{"formula": "NiSn", "sg": "C2/m, monoclinic", "xc": "r2SCAN", "density of states within about 0.2 eV of the Fermi level [states/eV per atom]": 0.329, "shear modulus (Hill average) [GPa]": 61.76, "Young's modulus (Hill average) [GPa]": 159.8, "Poisson's ratio (Hill average)": 0.294, "longitudinal speed of sound in a polycrystal [km/s]": 4.847, "transverse speed of sound in a polycrystal [km/s]": 2.620}
{"formula": "TaV2Si6", "sg": "C222, orthorhombic", "case": "+3% biaxial strain in the (001) plane", "xc": "LDA", "density of states within about 0.2 eV of the Fermi level [states/eV per atom]": 0.455}
{"formula": "AlB2-type chromium diboride", "case": "+3% biaxial strain in the (0001) plane", "measured": "unstrained CrB2 (hexagonal C32 (AlB2-type), P6/mmm): ordered moment 0.5 μB (single crystal, for Cr, neutron scattering)", "xc": "LDA", "density of states within about 0.2 eV of the Fermi level [states/eV per atom]": 0.792, "mean Fermi velocity [10⁵ m/s]": 2.930, "largest spin moment on one atom [μB]": 0.000, "energy relative to the unstrained cell [meV/atom]": 23.50, "mean in-plane stress, positive in tension [GPa]": 18.12}
{"formula": "Co3Ni", "sg": "P4/mmm, tetragonal", "xc": "LDA", "density of states within about 0.2 eV of the Fermi level [states/eV per atom]": 1.086, "mean Fermi velocity [10⁵ m/s]": 3.015, "spin polarisation near the Fermi level [%]": -65.68, "shear modulus (Hill average) [GPa]": 128.1, "Young's modulus (Hill average) [GPa]": 331.4, "largest spin moment on one atom [μB]": 1.594}
{"formula": "V2PdAg", "sg": "P4/mmm, tetragonal", "xc": "LDA", "density of states within about 0.2 eV of the Fermi level [states/eV per atom]": 1.013, "mean Fermi velocity [10⁵ m/s]": 3.001}
{"formula": "MnGe2", "sg": "I4/mmm, tetragonal", "xc": "WC", "density of states within about 0.2 eV of the Fermi level [states/eV per atom]": 0.399, "mean Fermi velocity [10⁵ m/s]": 3.701, "spin polarisation near the Fermi level [%]": 68.19, "largest spin moment on one atom [μB]": 1.150}
{"formula": "Gd4BiSbO4", "sg": "P4/mmm, tetragonal", "xc": "optB86b-vdW+U", "density of states within about 0.2 eV of the Fermi level [states/eV per atom]": 0.134, "spin polarisation near the Fermi level [%]": -1.10, "largest spin moment on one atom [μB]": 6.848}
{"formula": "VCu3", "sg": "Pmmn, orthorhombic", "xc": "PBEsol", "density of states within about 0.2 eV of the Fermi level [states/eV per atom]": 0.544, "energy relative to the P4/mmm structure [meV/atom]": 82.06}
{"formula": "CoNi4Al5", "sg": "P3m1, trigonal", "case": "-1.2% biaxial strain in the (0001) plane", "xc": "r2SCAN", "density of states within about 0.2 eV of the Fermi level [states/eV per atom]": 0.567, "spin polarisation near the Fermi level [%]": -24.41, "largest spin moment on one atom [μB]": 1.492}
{"formula": "MnFe2Pt2Ni", "sg": "P4/mmm, tetragonal", "xc": "r2SCAN", "remark": "not the ground state", "density of states within about 0.2 eV of the Fermi level [states/eV per atom]": 0.749, "spin polarisation near the Fermi level [%]": -61.08, "largest spin moment on one atom [μB]": 3.989}
{"formula": "PbSnGePAs", "sg": "P1, triclinic", "xc": "LDA", "density of states within about 0.2 eV of the Fermi level [states/eV per atom]": 0.213, "shear modulus (Hill average) [GPa]": 12.53, "Young's modulus (Hill average) [GPa]": 34.77, "Poisson's ratio (Hill average)": 0.387, "longitudinal speed of sound in a polycrystal [km/s]": 3.191, "transverse speed of sound in a polycrystal [km/s]": 1.369}
{"formula": "AgZnTe2", "sg": "I-42d", "case": "+1.5% uniaxial strain along [110]", "xc": "PBEsol", "density of states within about 0.2 eV of the Fermi level [states/eV per atom]": 0.625, "energy relative to the unstrained cell [meV/atom]": 0.438, "uniaxial stress, positive in tension [GPa]": 0.419}
{"formula": "B2 MgLa", "sg": "Pm-3m", "xc": "HSE12+SOC", "density of states within about 0.2 eV of the Fermi level [states/eV per atom]": 0.843, "mean Fermi velocity [10⁵ m/s]": 3.982, "shear modulus (Hill average) [GPa]": 22.48, "Young's modulus (Hill average) [GPa]": 55.15, "elastic constant C11 [GPa]": 47.57, "elastic constant C12 [GPa]": 26.64}
{"formula": "MgMnSi", "sg": "P4/nmm, tetragonal", "xc": "rVV10", "density of states within about 0.2 eV of the Fermi level [states/eV per atom]": 0.554, "spin polarisation near the Fermi level [%]": -8.43, "shear modulus (Hill average) [GPa]": 53.16, "Young's modulus (Hill average) [GPa]": 134.4, "elastic constant C11 [GPa]": 153.0, "elastic constant C12 [GPa]": 80.58}
{"formula": "Rh3Pd2", "sg": "R-3m, rhombohedral", "xc": "TM", "density of states within about 0.2 eV of the Fermi level [states/eV per atom]": 1.500}
{"formula": "MgCdPt3Si", "sg": "R3m", "xc": "r2SCAN+D3(BJ)", "density of states within about 0.2 eV of the Fermi level [states/eV per atom]": 0.198}
{"formula": "Fe3CoAl4", "sg": "P4/mmm, tetragonal", "case": "at 4 GPa", "xc": "WC", "density of states within about 0.2 eV of the Fermi level [states/eV per atom]": 0.860, "spin polarisation near the Fermi level [%]": -65.57, "largest spin moment on one atom [μB]": 0.722}
{"formula": "HfNiGe2", "sg": "Pmn2_1, orthorhombic", "case": "+1.5% biaxial strain in the (100) plane", "xc": "r2SCAN", "density of states within about 0.2 eV of the Fermi level [states/eV per atom]": 0.394, "energy relative to the unstrained cell [meV/atom]": 3.839, "mean in-plane stress, positive in tension [GPa]": 2.659}
{"formula": "Ge5C3", "sg": "P-4m2, tetragonal", "xc": "WC", "density of states within about 0.2 eV of the Fermi level [states/eV per atom]": 0.248}
{"formula": "TiReSe4", "case": "ultrathin sheet", "xc": "LDA", "density of states within about 0.2 eV of the Fermi level [states/eV per atom]": 0.454}
{"formula": "Ag3SeO3F3", "sg": "R3, rhombohedral", "xc": "r2SCAN", "density of states within about 0.2 eV of the Fermi level [states/eV per atom]": 0.820}
{"formula": "ZrNi2P2", "sg": "I4/mmm, tetragonal", "xc": "LAK", "density of states within about 0.2 eV of the Fermi level [states/eV per atom]": 0.330}
{"formula": "CoAg", "sg": "P3m1, trigonal", "case": "on the lattice of CoCu", "xc": "r2SCAN", "density of states within about 0.2 eV of the Fermi level [states/eV per atom]": 0.359, "mean Fermi velocity [10⁵ m/s]": 7.036, "spin polarisation near the Fermi level [%]": -37.79, "largest spin moment on one atom [μB]": 1.827}
{"formula": "La3Ru2Pb3", "sg": "C2/m", "xc": "r2SCAN+SOC", "density of states within about 0.2 eV of the Fermi level [states/eV per atom]": 0.558}